DFT results

[PBEsol] α-nickel(II) sulfide (P6_3/mmc): intrinsic resistivity at 300 K = 40.8 μΩ·cm
[r²SCAN] AlCu (Pmma): DOS near EF (about ±0.2 eV) = 0.184 states/eV per atom, directionally averaged bare plasma frequency = 5.761 eV, orientation-averaged ρλ product = 15.62 10⁻¹⁶ Ω m²
[PBE] TaMo2 (I4/mmm): Debye characteristic temperature from elastic data = 387.3 K
[vdW-DF-cx] delafossite CuInO2 (R-3m): atomic volume = 14.0 A^3/atom; vs experiment: volume = 13.60 Å³/atom (diffraction)